DFT results

fcc elemental rhodium by r2SCAN+rVV10 => density of states within about 0.2 eV of the Fermi level 1.229 states/eV per atom, mean Fermi velocity 6.418 10⁵ m/s, shear modulus (Hill average) 167.2 GPa, Young's modulus (Hill average) 421.2 GPa, elastic constant C11 458.7 GPa, elastic constant C12 207.6 GPa [experiment: shear modulus 147 GPa (fcc), Young's modulus 378 GPa (fcc, 293 K, dynamic), C11 413 GPa (single crystal), C12 194 GPa (fcc, 300 K)]
ordered Ga0.5In0.5N [R3m] by PBEsol => volume 13.4 Å³ per atom
ordered PbHf0.5Ti0.5O3 [P4/mmm] by PBEsol => lattice constant a 5.662 Å, lattice constant c 4.039 Å, density 9.449 g/cm³, mean distance to the nearest neighbour 2.145 Å
Ca2Mg4AsBi3 [Cm], +2.4% [001] uniaxial strain, lateral dimensions fixed by HSE06@PBE => calculated band gap 0.86 eV
A15 V3As [Pm-3n], +0.5% biaxial strain in the (110) plane by PBE (remark: without LO-TO splitting) => highest zone-center phonon frequency 286 cm⁻¹
PdWGe [P-62m] by BLYP => density of states within about 0.2 eV of the Fermi level 0.705 states/eV per atom
GeBi2Te4 [R3m] by r2SCAN+rVV10 => calculated band gap 0.48 eV [experiment: GeBi2Te4 (trigonal, R-3m): band gap 0.19 eV]
Na3V6N11 [P4bm], -3% uniaxial strain along [100] by r2SCAN+D3(BJ) => volume 13.4 Å³ per atom
InYAg2Se4 [I-4] by SevenNet-l3i5 (machine-learned potential) => lowest optical phonon at the zone centre (negative if imaginary) 28.87 cm⁻¹
V2AgLaO6 [P4/mmm], external pressure of 8 GPa by PBE (remark: doubtful) => net magnetic moment 0.19 μB per atom
SnZrSrBaO6 [Pmmm] by rVV10+U (remark: doubtful) => mean electron effective mass 0.40 electron masses
PbCu2O2 [C2/c] by revPBE => volume 16.4 Å³ per atom [experiment: volume 15.08 Å³/atom (diffraction)]